Relaxed structures from a DFT study of Sc on Zn's site in ZnTe (F-43m)

They can include metastable forms and reference structures, such as a clean host or a free molecule. Learned potentials proposed many of the starting structures, and made any amorphous part.

A periodic cell (ScTe27Zn26, charge +1), relaxed in HSE06:
54
Lattice="9.1221 0 -9.1221 0 9.1221 -9.1221 9.1221 9.1221 0" pbc="T T T"
Te 10.673 10.691 -16.696
Te 13.675 13.67 -16.713
Te 16.613 16.632 -16.61
Te 10.646 7.608 -13.671
Te 7.604 10.646 -13.667
Te 13.683 10.658 -13.684
Te 10.655 13.668 -13.694
Te 16.714 13.674 -13.675
Te 13.683 16.717 -13.683
Zn 6.09 6.095 -12.152
Zn 9.123 9.127 -12.151
Zn 12.155 12.159 -12.151
Te 16.676 10.71 -10.684
Te 13.688 13.674 -10.651
Te 10.762 16.631 -10.749
Te 10.644 4.578 -10.643
Te 7.601 7.603 -10.641
Te 13.675 7.604 -10.644
Te 4.579 10.648 -10.637
Te 10.64 10.639 -10.639
Te 7.609 13.678 -10.638
Zn 6.047 3.085 -9.078
Zn 3.096 6.045 -9.076
Zn 9.121 6.099 -9.121
Zn 6.092 9.127 -9.119
Zn 12.153 9.125 -9.121
Zn 9.124 12.159 -9.119
Sc 9.108 18.142 -9.137
Te 7.599 4.577 -7.6
Te 4.572 7.608 -7.594
Te 10.64 7.602 -7.603
Te 7.605 10.639 -7.603
Te 13.664 10.645 -7.604
Te 10.638 13.678 -7.603
Zn 3.041 3.056 -6.078
Zn 9.083 3.079 -6.054
Zn 6.076 6.085 -6.07
Zn 12.156 6.095 -6.09
Zn 3.067 9.113 -6.053
Zn 9.122 9.124 -6.089
Zn 6.093 12.161 -6.089
Zn 6.03 0.065 -6.029
Zn 0.04 6.045 -6.024
Te 4.561 4.558 -4.56
Te 7.602 7.602 -4.566
Te 10.638 10.644 -4.576
Zn 3.097 0.066 -3.09
Zn 0.043 3.084 -3.071
Zn 9.095 6.04 -3.09
Zn 6.052 9.107 -3.071
Zn 6.082 3.058 -3.039
Zn 3.05 6.085 -3.046
Zn 3.069 3.081 -0.036
Zn 6.032 6.042 -0.035

A periodic cell (ScTe27Zn26, charge -1), relaxed in HSE06 with forces of up to 0.11 eV/Å left:
54
Lattice="9.1221 0 -9.1221 0 9.1221 -9.1221 9.1221 9.1221 0" pbc="T T T"
Te 10.596 10.577 -16.771
Te 13.621 13.586 -16.69
Te 16.56 16.665 -16.664
Zn 9.088 6.12 -15.196
Zn 12.216 9.259 -15.148
Zn 15.09 12.057 -15.111
Te 10.63 7.636 -13.722
Te 7.58 10.667 -13.693
Te 10.677 13.588 -13.743
Te 16.678 13.692 -13.739
Te 13.648 16.728 -13.71
Te 13.837 10.439 -13.526
Zn 12.254 12.058 -12.274
Zn 9.105 3.137 -12.188
Zn 12.141 6.123 -12.18
Zn 9.118 9.143 -12.175
Zn 15.182 15.207 -12.182
Te 16.476 10.861 -10.891
Te 10.702 16.666 -10.792
Te 10.633 4.59 -10.658
Te 7.577 7.614 -10.668
Te 13.618 7.613 -10.651
Te 4.553 10.666 -10.657
Te 10.63 10.672 -10.665
Te 7.582 13.741 -10.659
Te 13.625 13.694 -10.685
Zn 9.09 12.193 -9.153
Zn 12.1 3.031 -9.136
Zn 6.056 3.136 -9.139
Zn 15.038 6.042 -9.107
Zn 3.051 6.12 -9.147
Zn 9.105 6.111 -9.139
Zn 6.073 9.142 -9.122
Zn 12.143 9.146 -9.139
Te 7.588 4.588 -7.61
Te 4.525 7.638 -7.608
Te 10.627 7.62 -7.619
Te 7.58 10.674 -7.611
Te 13.658 10.689 -7.629
Te 10.603 13.738 -7.638
Zn 6.014 0.061 -6.058
Zn 9.11 3.03 -6.142
Zn 6.07 6.123 -6.099
Zn 12.129 6.067 -6.115
Zn 9.111 9.149 -6.102
Zn 12.128 12.216 -6.115
Te 4.537 4.588 -4.587
Te 7.604 7.611 -4.626
Te 10.617 10.688 -4.581
Zn 9.143 6.043 -3.198
Zn 3.06 0.06 -3.096
Zn 6.072 3.094 -3.047
Zn 7.158 7.987 -1.966
Sc 8.861 9.11 -0.258

A periodic cell (ScTe27Zn26, charge -2, net moment 1 μB), relaxed in HSE06:
54
Lattice="9.1221 0 -9.1221 0 9.1221 -9.1221 9.1221 9.1221 0" pbc="T T T"
Te 10.6 10.638 -16.762
Te 13.641 13.615 -16.693
Te 16.657 16.696 -16.734
Zn 12.178 9.247 -15.185
Zn 18.185 15.232 -15.237
Zn 15.192 18.214 -15.218
Zn 15.088 12.07 -15.105
Te 10.612 7.628 -13.74
Te 7.571 10.661 -13.711
Te 10.675 13.613 -13.717
Te 16.695 13.69 -13.738
Te 13.657 16.728 -13.701
Te 13.795 10.433 -13.568
Zn 12.262 12.069 -12.271
Zn 9.103 3.094 -12.172
Zn 12.127 6.131 -12.182
Zn 9.117 9.152 -12.188
Zn 15.182 15.185 -12.183
Zn 12.142 18.211 -12.163
Te 16.327 10.901 -11.045
Te 10.625 4.583 -10.664
Te 7.571 7.619 -10.67
Te 4.536 10.66 -10.671
Te 10.631 10.672 -10.667
Te 7.58 13.736 -10.663
Te 13.633 13.688 -10.667
Te 10.626 16.697 -10.692
Te 13.599 7.604 -10.645
Sc 17.925 9.318 -9.439
Zn 9.088 12.197 -9.153
Zn 12.132 15.23 -9.182
Zn 6.075 3.087 -9.142
Zn 12.12 3.05 -9.13
Zn 9.101 6.111 -9.14
Zn 15.085 6.082 -9.095
Zn 6.055 9.15 -9.122
Zn 12.146 9.144 -9.137
Te 7.578 4.582 -7.619
Te 4.502 7.627 -7.628
Te 10.628 7.619 -7.617
Te 7.575 10.672 -7.608
Te 13.678 10.658 -7.611
Te 10.617 13.707 -7.624
Zn 9.113 3.054 -6.123
Zn 6.058 6.126 -6.117
Zn 12.137 6.069 -6.102
Zn 9.11 9.146 -6.099
Zn 12.137 12.169 -6.1
Te 7.607 7.594 -4.655
Te 4.531 4.585 -4.588
Te 10.63 10.655 -4.557
Zn 9.153 6.082 -3.154
Zn 6.072 3.086 -3.05
Zn 7.171 7.994 -1.974

A periodic cell (ScTe27Zn26, net moment 1 μB), relaxed in HSE06:
54
Lattice="9.1221 0 -9.1221 0 9.1221 -9.1221 9.1221 9.1221 0" pbc="T T T"
Te 13.663 13.665 -16.712
Te 10.721 10.721 -16.638
Te 16.61 16.607 -16.626
Te 10.643 7.605 -13.688
Te 7.599 10.641 -13.685
Te 13.681 10.659 -13.683
Te 10.652 13.671 -13.691
Te 16.715 13.672 -13.675
Te 13.683 16.72 -13.682
Zn 6.088 6.094 -12.157
Zn 12.166 6.095 -12.169
Zn 9.122 9.129 -12.162
Zn 15.173 9.125 -12.186
Zn 12.161 12.166 -12.154
Te 4.569 10.652 -10.651
Te 16.639 10.728 -10.736
Te 13.701 13.669 -10.651
Te 10.756 16.613 -10.74
Te 10.653 4.571 -10.647
Te 7.604 7.604 -10.636
Te 13.679 7.596 -10.642
Te 10.639 10.637 -10.636
Te 7.601 13.689 -10.637
Zn 6.067 3.065 -9.111
Zn 15.157 6.045 -9.123
Zn 3.087 6.051 -9.117
Zn 9.123 6.086 -9.12
Zn 6.079 9.132 -9.122
Zn 12.168 9.132 -9.116
Zn 9.124 12.174 -9.119
Sc 9.111 18.186 -9.128
Te 7.592 4.571 -7.595
Te 4.567 7.595 -7.597
Te 10.641 7.603 -7.604
Te 7.606 10.638 -7.604
Te 13.679 10.651 -7.592
Te 10.644 13.691 -7.603
Zn 6.055 0.012 -6.055
Zn 3.035 3.053 -6.075
Zn 9.105 3.07 -6.061
Zn 6.084 6.095 -6.069
Zn 12.16 6.093 -6.082
Zn 3.071 9.127 -6.058
Zn 9.126 9.129 -6.077
Zn 6.086 12.166 -6.084
Zn 0.012 6.057 -6.047
Te 4.561 4.56 -4.56
Te 7.605 7.605 -4.552
Te 10.645 10.64 -4.555
Zn 3.073 0.014 -3.063
Zn 0.02 3.074 -3.06
Zn 9.116 6.055 -3.07
Zn 6.09 3.055 -3.042
Zn 3.055 3.062 -0.008

A periodic cell (ScTe27Zn26, charge -3), relaxed in HSE06 with forces of up to 0.15 eV/Å left:
54
Lattice="9.1221 0 -9.1221 0 9.1221 -9.1221 9.1221 9.1221 0" pbc="T T T"
Te 10.625 10.666 -16.808
Te 13.631 13.656 -16.709
Te 16.594 16.713 -16.702
Zn 18.179 15.264 -15.26
Zn 12.203 9.325 -15.203
Zn 15.086 12.11 -15.112
Te 10.613 7.678 -13.773
Te 7.546 10.676 -13.76
Te 16.684 13.739 -13.753
Te 10.645 13.597 -13.706
Te 13.614 16.669 -13.64
Te 13.786 10.508 -13.548
Zn 12.117 6.175 -12.2
Zn 9.091 9.189 -12.211
Zn 12.323 12.198 -12.186
Zn 15.104 15.106 -12.097
Te 16.407 11 -11.07
Te 10.622 4.604 -10.705
Te 7.561 7.624 -10.703
Te 13.581 7.649 -10.653
Te 4.542 10.678 -10.691
Te 10.622 10.692 -10.684
Te 7.56 13.757 -10.682
Te 10.633 16.712 -10.68
Te 13.816 13.53 -10.494
Sc 17.858 9.369 -9.42
Zn 12.232 15.174 -9.278
Zn 12.132 3.086 -9.157
Zn 9.055 6.083 -9.16
Zn 9.083 12.216 -9.171
Zn 15.081 6.122 -9.123
Zn 6.051 9.139 -9.141
Zn 12.097 9.149 -9.119
Zn 7.059 1.935 -8.226
Te 7.473 4.591 -7.717
Te 10.61 13.758 -7.66
Te 4.482 7.643 -7.64
Te 10.581 7.59 -7.636
Te 7.556 10.692 -7.631
Te 13.57 10.65 -7.572
Zn 9.07 3.12 -6.226
Zn 6.066 6.131 -6.157
Zn 12.087 6.066 -6.085
Zn 9.074 9.14 -6.128
Zn 15.069 9.096 -6.065
Zn 12.1 12.216 -6.12
Te 4.514 4.62 -4.606
Te 7.583 7.604 -4.649
Te 10.622 10.656 -4.62
Zn 9.148 6.11 -3.161
Zn 9.129 12.236 -3.15
Zn 6.069 3.1 -3.091
Zn 12.122 9.129 -3.059
Zn 7.119 8.164 -2.028

A periodic cell (ScTe27Zn26, charge +1), relaxed in DD-RSH-CAM:
54
Lattice="9.1221 0 -9.1221 0 9.1221 -9.1221 9.1221 9.1221 0" pbc="T T T"
Te 10.669 10.683 -16.7
Te 13.672 13.668 -16.71
Te 16.625 16.639 -16.623
Te 10.643 7.61 -13.673
Te 7.608 10.645 -13.667
Te 13.681 10.657 -13.685
Te 10.657 13.667 -13.695
Te 16.71 13.672 -13.673
Te 13.683 16.712 -13.683
Zn 6.091 6.096 -12.151
Zn 12.154 12.158 -12.151
Zn 9.123 9.127 -12.148
Te 16.682 10.7 -10.68
Te 13.691 13.672 -10.654
Te 10.747 16.639 -10.738
Te 10.642 4.579 -10.641
Te 7.602 7.604 -10.64
Te 13.677 7.609 -10.641
Te 4.578 10.646 -10.636
Te 10.64 10.641 -10.639
Te 7.61 13.682 -10.635
Zn 6.051 3.083 -9.077
Zn 3.098 6.041 -9.079
Zn 9.122 6.101 -9.121
Zn 6.095 9.127 -9.119
Zn 12.15 9.126 -9.121
Zn 9.124 12.157 -9.119
Sc 9.109 18.149 -9.135
Te 7.602 4.578 -7.6
Te 4.571 7.61 -7.598
Te 10.641 7.602 -7.603
Te 7.605 10.64 -7.602
Te 13.666 10.644 -7.606
Te 10.636 13.681 -7.606
Zn 3.04 3.056 -6.079
Zn 9.084 3.076 -6.056
Zn 6.077 6.089 -6.07
Zn 12.155 6.095 -6.09
Zn 3.067 9.111 -6.053
Zn 9.123 9.125 -6.092
Zn 6.093 12.159 -6.089
Zn 6.031 0.064 -6.028
Zn 0.039 6.042 -6.023
Te 4.561 4.56 -4.56
Te 7.605 7.608 -4.564
Te 10.636 10.643 -4.574
Zn 3.095 0.064 -3.089
Zn 0.043 3.082 -3.068
Zn 9.094 6.039 -3.093
Zn 6.051 9.108 -3.072
Zn 6.085 3.059 -3.038
Zn 3.049 6.089 -3.045
Zn 3.066 3.077 -0.038
Zn 6.029 6.039 -0.033

A periodic cell (ScTe27Zn26, charge -1), relaxed in DD-RSH-CAM:
54
Lattice="9.1221 0 -9.1221 0 9.1221 -9.1221 9.1221 9.1221 0" pbc="T T T"
Te 10.603 10.572 -16.762
Te 13.617 13.571 -16.673
Te 16.554 16.668 -16.67
Zn 9.088 6.124 -15.204
Zn 12.23 9.258 -15.135
Zn 15.088 12.04 -15.095
Te 10.626 7.64 -13.725
Te 7.584 10.67 -13.687
Te 10.694 13.571 -13.746
Te 16.676 13.699 -13.749
Te 13.65 16.721 -13.711
Te 13.865 10.403 -13.497
Zn 12.271 12.041 -12.275
Zn 9.101 3.138 -12.192
Zn 12.139 6.124 -12.187
Zn 9.119 9.142 -12.171
Zn 15.183 15.202 -12.182
Te 16.468 10.847 -10.899
Te 10.696 16.667 -10.8
Te 10.631 4.593 -10.658
Te 7.574 7.614 -10.669
Te 13.614 7.623 -10.658
Te 4.559 10.67 -10.656
Te 10.625 10.683 -10.666
Te 13.617 13.7 -10.687
Te 7.581 13.759 -10.661
Sc 17.991 9.124 -9.37
Zn 9.085 12.202 -9.158
Zn 12.098 3.029 -9.139
Zn 6.052 3.136 -9.142
Zn 15.023 6.037 -9.103
Zn 3.044 6.123 -9.147
Zn 9.105 6.115 -9.139
Zn 6.075 9.142 -9.122
Zn 12.14 9.155 -9.142
Te 7.588 4.591 -7.612
Te 4.524 7.641 -7.612
Te 10.628 7.626 -7.619
Te 7.579 10.684 -7.616
Te 13.66 10.689 -7.626
Te 10.603 13.737 -7.639
Zn 6.016 0.061 -6.053
Zn 9.106 3.029 -6.143
Zn 6.063 6.123 -6.101
Zn 12.127 6.068 -6.116
Zn 9.11 9.157 -6.105
Zn 12.128 12.216 -6.115
Te 4.538 4.585 -4.584
Te 7.596 7.621 -4.631
Te 10.621 10.689 -4.58
Zn 9.146 6.037 -3.214
Zn 3.066 0.06 -3.096
Zn 6.078 3.098 -3.042
Zn 7.153 7.981 -1.971

A periodic cell (ScTe27Zn26, charge -2, net moment 1 μB), relaxed in DD-RSH-CAM:
54
Lattice="9.1221 0 -9.1221 0 9.1221 -9.1221 9.1221 9.1221 0" pbc="T T T"
Te 10.608 10.638 -16.756
Te 13.642 13.604 -16.676
Te 16.664 16.705 -16.746
Zn 12.184 9.242 -15.179
Zn 18.184 15.232 -15.246
Zn 15.196 18.21 -15.216
Zn 15.088 12.055 -15.089
Te 10.605 7.626 -13.744
Te 7.571 10.663 -13.707
Te 10.693 13.602 -13.717
Te 16.693 13.695 -13.743
Te 13.66 16.721 -13.699
Te 13.81 10.4 -13.553
Zn 12.278 12.053 -12.271
Zn 9.103 3.092 -12.176
Zn 12.124 6.131 -12.188
Zn 9.117 9.15 -12.187
Zn 15.183 15.18 -12.181
Zn 12.144 18.206 -12.159
Te 16.315 10.889 -11.056
Te 10.623 4.585 -10.663
Te 7.57 7.62 -10.672
Te 13.596 7.612 -10.651
Te 4.54 10.662 -10.672
Te 10.625 10.681 -10.667
Te 13.629 13.691 -10.668
Te 7.577 13.753 -10.667
Te 10.614 16.705 -10.685
Sc 17.923 9.35 -9.438
Zn 9.082 12.207 -9.158
Zn 12.124 15.229 -9.183
Zn 6.072 3.084 -9.14
Zn 12.123 3.052 -9.132
Zn 9.101 6.115 -9.14
Zn 15.077 6.081 -9.089
Zn 6.056 9.148 -9.122
Zn 12.142 9.152 -9.138
Te 7.58 4.584 -7.621
Te 4.498 7.626 -7.634
Te 10.629 7.622 -7.617
Te 7.574 10.682 -7.615
Te 13.681 10.656 -7.606
Te 10.62 13.703 -7.622
Zn 9.112 3.055 -6.12
Zn 6.051 6.126 -6.12
Zn 12.137 6.072 -6.103
Zn 9.11 9.155 -6.103
Zn 12.138 12.167 -6.099
Te 7.602 7.602 -4.659
Te 4.532 4.586 -4.585
Te 10.635 10.653 -4.554
Zn 9.16 6.081 -3.163
Zn 6.075 3.088 -3.047
Zn 7.164 7.986 -1.98

A periodic cell (ScTe27Zn26, charge -3), relaxed in DD-RSH-CAM:
54
Lattice="9.1221 0 -9.1221 0 9.1221 -9.1221 9.1221 9.1221 0" pbc="T T T"
Te 10.634 10.67 -16.804
Te 13.635 13.648 -16.692
Te 16.593 16.717 -16.705
Zn 18.182 15.269 -15.267
Zn 12.208 9.325 -15.194
Zn 15.085 12.096 -15.095
Te 10.606 7.681 -13.775
Te 7.545 10.679 -13.768
Te 16.685 13.75 -13.764
Te 10.659 13.581 -13.704
Te 13.617 16.654 -13.628
Te 13.802 10.474 -13.53
Zn 12.112 6.179 -12.207
Zn 9.089 9.194 -12.217
Zn 12.346 12.189 -12.18
Zn 15.104 15.086 -12.084
Te 16.409 10.983 -11.059
Te 10.624 4.601 -10.706
Te 7.56 7.629 -10.716
Te 13.577 7.659 -10.659
Te 4.551 10.68 -10.694
Te 10.615 10.706 -10.692
Te 7.56 13.772 -10.686
Te 10.633 16.702 -10.68
Te 13.826 13.517 -10.463
Sc 17.878 9.363 -9.413
Zn 12.237 15.17 -9.276
Zn 12.141 3.086 -9.159
Zn 9.053 6.087 -9.17
Zn 9.077 12.223 -9.176
Zn 15.075 6.122 -9.123
Zn 6.055 9.137 -9.142
Zn 12.084 9.157 -9.126
Zn 7.051 1.943 -8.218
Te 7.461 4.601 -7.729
Te 10.604 13.76 -7.666
Te 10.58 7.588 -7.634
Te 4.476 7.653 -7.643
Te 7.552 10.703 -7.635
Te 13.56 10.658 -7.575
Zn 9.065 3.125 -6.233
Zn 6.052 6.135 -6.159
Zn 12.086 6.065 -6.083
Zn 9.073 9.15 -6.135
Zn 15.062 9.094 -6.065
Zn 12.094 12.228 -6.118
Te 7.577 7.613 -4.66
Te 4.516 4.619 -4.596
Te 10.624 10.656 -4.616
Zn 9.15 6.108 -3.175
Zn 9.124 12.239 -3.153
Zn 6.079 3.1 -3.09
Zn 12.125 9.128 -3.056
Zn 7.114 8.153 -2.036

A periodic cell (ScTe27Zn26, net moment 1 μB), relaxed in DD-RSH-CAM:
54
Lattice="9.1221 0 -9.1221 0 9.1221 -9.1221 9.1221 9.1221 0" pbc="T T T"
Te 10.711 10.711 -16.652
Te 13.663 13.665 -16.712
Te 16.616 16.616 -16.636
Te 10.643 7.606 -13.689
Te 7.601 10.641 -13.684
Te 13.682 10.656 -13.683
Te 10.651 13.671 -13.691
Te 16.716 13.673 -13.675
Te 13.684 16.72 -13.682
Zn 6.088 6.093 -12.157
Zn 12.165 6.095 -12.168
Zn 9.122 9.128 -12.162
Zn 15.178 9.125 -12.182
Zn 12.162 12.165 -12.155
Te 16.649 10.719 -10.722
Te 13.7 13.669 -10.651
Te 10.75 16.622 -10.73
Te 10.652 4.572 -10.647
Te 7.604 7.605 -10.636
Te 13.681 7.599 -10.642
Te 10.639 10.638 -10.637
Te 4.568 10.652 -10.649
Te 7.602 13.69 -10.638
Zn 6.07 3.063 -9.11
Zn 15.158 6.045 -9.125
Zn 3.084 6.052 -9.115
Zn 9.123 6.086 -9.12
Zn 6.079 9.131 -9.121
Zn 12.167 9.131 -9.116
Zn 9.124 12.173 -9.119
Sc 9.111 18.185 -9.128
Te 7.593 4.571 -7.594
Te 4.566 7.598 -7.597
Te 10.641 7.604 -7.604
Te 7.606 10.639 -7.604
Te 13.68 10.65 -7.593
Te 10.643 13.691 -7.602
Zn 6.058 0.014 -6.057
Zn 3.036 3.052 -6.075
Zn 9.107 3.066 -6.065
Zn 0.011 6.06 -6.05
Zn 6.083 6.095 -6.07
Zn 12.159 6.091 -6.082
Zn 3.066 9.127 -6.062
Zn 9.125 9.128 -6.077
Zn 6.085 12.165 -6.083
Te 4.561 4.561 -4.56
Te 7.605 7.606 -4.551
Te 10.643 10.641 -4.556
Zn 3.07 0.017 -3.062
Zn 0.019 3.069 -3.056
Zn 9.117 6.058 -3.067
Zn 6.09 3.054 -3.042
Zn 3.052 3.059 -0.009

A periodic cell (ScTe27Zn26, charge +1), relaxed in HSE06:
54
Lattice="9.1221 0 -9.1221 0 9.1221 -9.1221 9.1221 9.1221 0" pbc="T T T"
Te 10.671 10.688 -16.694
Te 13.673 13.667 -16.713
Te 16.625 16.636 -16.619
Te 10.648 7.602 -13.673
Te 7.614 10.639 -13.672
Te 13.67 10.657 -13.698
Te 10.655 13.679 -13.683
Te 16.713 13.678 -13.683
Te 13.675 16.712 -13.672
Zn 6.094 6.094 -12.151
Zn 12.155 12.158 -12.152
Zn 9.127 9.123 -12.148
Te 16.652 10.732 -10.711
Te 13.674 13.688 -10.653
Te 10.724 16.66 -10.716
Te 10.647 4.572 -10.639
Te 7.606 7.599 -10.64
Te 13.685 7.607 -10.639
Te 4.581 10.642 -10.639
Te 10.643 10.637 -10.639
Te 7.609 13.674 -10.638
Zn 6.038 3.101 -9.079
Zn 3.081 6.053 -9.078
Zn 9.126 6.097 -9.12
Zn 6.097 9.124 -9.12
Zn 12.156 9.126 -9.119
Zn 9.125 12.154 -9.12
Te 7.611 4.568 -7.6
Te 4.577 7.599 -7.597
Te 10.643 7.602 -7.602
Te 7.605 10.637 -7.603
Te 13.682 10.636 -7.606
Te 10.645 13.668 -7.603
Zn 3.054 3.042 -6.078
Zn 6.088 6.08 -6.071
Zn 12.157 6.094 -6.089
Zn 3.068 9.096 -6.06
Zn 9.123 9.126 -6.091
Zn 6.094 12.158 -6.091
Zn 6.035 0.049 -6.02
Zn 9.1 3.078 -6.047
Zn 0.051 6.038 -6.032
Te 4.564 4.556 -4.56
Te 7.605 7.606 -4.563
Te 10.642 10.637 -4.571
Zn 3.085 0.054 -3.074
Zn 0.053 3.094 -3.084
Zn 9.097 6.05 -3.077
Zn 6.038 9.105 -3.088
Zn 6.089 3.05 -3.045
Zn 3.056 6.085 -3.039
Zn 3.074 3.071 -0.037
Zn 6.035 6.035 -0.032
Sc 9.073 9.063 -0.017

A periodic cell (ScTe27Zn26, charge +1), relaxed in DD-RSH-CAM:
54
Lattice="9.1221 0 -9.1221 0 9.1221 -9.1221 9.1221 9.1221 0" pbc="T T T"
Te 10.668 10.682 -16.7
Te 13.673 13.667 -16.713
Te 16.629 16.637 -16.622
Te 10.649 7.602 -13.67
Te 7.614 10.64 -13.671
Te 13.671 10.656 -13.697
Te 10.654 13.678 -13.683
Te 16.713 13.679 -13.684
Te 13.675 16.712 -13.673
Zn 6.093 6.093 -12.152
Zn 12.156 12.157 -12.152
Zn 9.126 9.123 -12.149
Te 16.654 10.731 -10.71
Te 13.674 13.689 -10.653
Te 10.719 16.667 -10.709
Te 10.648 4.574 -10.64
Te 7.606 7.6 -10.64
Te 13.684 7.607 -10.639
Te 4.582 10.642 -10.639
Te 10.643 10.637 -10.639
Te 7.61 13.674 -10.638
Zn 6.038 3.1 -9.079
Zn 3.08 6.054 -9.076
Zn 9.126 6.097 -9.12
Zn 6.097 9.123 -9.12
Zn 12.156 9.126 -9.12
Zn 9.125 12.154 -9.12
Te 7.611 4.569 -7.6
Te 4.578 7.6 -7.596
Te 10.643 7.603 -7.603
Te 7.606 10.638 -7.603
Te 13.681 10.636 -7.606
Te 10.645 13.667 -7.601
Zn 3.055 3.043 -6.078
Zn 6.088 6.079 -6.07
Zn 12.157 6.093 -6.089
Zn 3.066 9.095 -6.061
Zn 9.124 9.126 -6.091
Zn 6.093 12.157 -6.09
Zn 6.035 0.049 -6.021
Zn 9.099 3.075 -6.05
Zn 0.053 6.039 -6.031
Te 4.565 4.557 -4.56
Te 7.606 7.606 -4.564
Te 10.643 10.639 -4.573
Zn 3.083 0.054 -3.072
Zn 0.054 3.094 -3.084
Zn 9.097 6.051 -3.075
Zn 6.039 9.103 -3.087
Zn 6.089 3.051 -3.045
Zn 3.057 6.085 -3.039
Zn 3.072 3.069 -0.039
Zn 6.036 6.034 -0.033
Sc 9.068 9.066 -0.016
